r2SCAN meta-GGA predicts that a two-dimensional crystal of Ge1 Sb2 Se1 Te3 (remark: without LO-TO splitting) has a top zone-centre optical mode of 187 cm⁻¹.
PET-OMAD-S (machine-learned potential) gives trigonal Al4 Ga1 N6 Y1 [P3m1, trigonal] (remark: without LO-TO splitting) a top zone-centre optical mode of 818 cm⁻¹.
GGA-PBEsol predicts that tetragonal La1 O2 Se1 Ti1 [P4/mmm, tetragonal] (remark: without LO-TO splitting) has a top zone-centre optical mode of 407 cm⁻¹.
r2SCAN meta-GGA gives trigonal C1 Ge1 [P3m1, trigonal] (remark: without LO-TO splitting) a top zone-centre optical mode of 785 cm⁻¹.
GFN1-xTB (tight binding) gives monoclinic ordered AlP0.75Sb0.25 [Cm, monoclinic] (lattice fixed to that of Ga4P3Sb) (remark: without LO-TO splitting) a top zone-centre optical mode of 363 cm⁻¹.
SevenNet-l3i5 (machine-learned potential) predicts that HfRu2IrO8 [P2/m] (remark: without LO-TO splitting) has a top zone-centre optical mode of 742 cm⁻¹.
MACE-MPA-0 (machine-learned potential) gives trigonal As2 Ca1 Cd2 [P-3m1, trigonal] ((0001) biaxial strain, ε = +1.5%) (remark: without LO-TO splitting) a top zone-centre optical mode of 156 cm⁻¹.
revPBE+D3(BJ) predicts that InS [C2/m] (+1% biaxial strain in the (001) plane) (remark: without LO-TO splitting) has a top zone-centre optical mode of 293 cm⁻¹. When unstrained InS (Pnnm) is measured, the highest zone-centre phonon is 317.6 cm⁻¹ (single crystal, 300 K, Raman scattering).